| Compound | Space group | lab value | Method | Cell volume per atom [A^3/atom] |
|---|---|---|---|---|
| ThZr3Pt4 | Pmma | - | r²SCAN | 20.5 |
| U2Os3Si | P6_3/mmc | - | r²SCAN | 16.9 |
| SrCuO2 | Cmcm | - | r²SCAN | 14.2 |
| InTi3N3 | P4/nmm | - | r²SCAN | 12.0 |
| Y2FeS5 | P1 | - | r2SCAN+rVV10 | 19.4 |
| Ni3CuGe3Si | Pm | - | GGA-PBEsol | 13.2 |
| Pd7Ge | Fm-3m | - | r²SCAN | 14.8 |
| thorium monocarbide | R3m | ThC (Fm-3m): volume 24.46 Å³/atom (diffraction) | r²SCAN | 19.3 |
| RhHfO4 | P2_1/m | - | r²SCAN | 12.7 |
| Bi4Fe2O9 | Pc | - | r2SCAN+U | 15.1 |
| SrRhAl | Cmcm | - | r²SCAN | 21.9 |
| Ge2ON2 | P-1 | Ge2ON2 (Cmc21): volume 13.68 Å³/atom (diffraction) | r²SCAN | 10.2 |